{"compound": "Nb3O8W", "space_group": "Immm", "system": "uniaxially strained by -1.5% along [010]", "method": "PET-OMat-S (machine-learned potential)", "V/N [Å^3/atom]": 12.3}
{"compound": "fcc CrH2", "method": "DFT (LDA)", "remark": "not the ground state", "V/N [Å^3/atom]": 5.4}
{"compound": "antiperovskite Sr3SnO", "space_group": "Pm-3m", "method": "MACE-MPA-0 (machine-learned potential)", "V/N [Å^3/atom]": 27.5}
{"compound": "SSeSn3Te", "space_group": "I4mm", "system": "(100) biaxial strain, ε = +1%", "method": "DFT-PBEsol", "V/N [Å^3/atom]": 27.7}
{"compound": "FeNi6Pt", "space_group": "Pmm2", "system": "(001) biaxial strain, ε = -0.5%", "method": "MACE-MPA-0 (machine-learned potential)", "V/N [Å^3/atom]": 11.6}
{"compound": "N3Nb2V", "space_group": "Immm", "system": "under 4.5 GPa pressure", "method": "BLYP", "remark": "doubtful", "V/N [Å^3/atom]": 10.6}
{"compound": "H4N2NaTl", "space_group": "Pm", "system": "under 3 GPa pressure", "method": "DFT (LDA)", "V/N [Å^3/atom]": 10.0}
{"compound": "CHf5N4", "space_group": "I4/m", "method": "DFT-r2SCAN", "V/N [Å^3/atom]": 11.7}
{"compound": "O5Ta2", "space_group": "Cmmm", "lab value": "O5Ta2 (Pmmm): volume = 12.73 Å³/atom (diffraction)", "method": "DFT-PBEsol", "V/N [Å^3/atom]": 13.6}
{"compound": "GeSi2", "space_group": "C2/m", "system": "uniaxially strained by +3.6% along [100]", "method": "GFN1-xTB (tight binding)", "V/N [Å^3/atom]": 23.2}
{"compound": "CN3Ti4", "space_group": "C2/m", "system": "uniaxially strained by +1.6% along [100]", "method": "DFT-PBEsol", "V/N [Å^3/atom]": 9.5}
{"compound": "S2Zr", "space_group": "P2_1/c", "method": "PET-OMAD-S (machine-learned potential)", "V/N [Å^3/atom]": 19.8}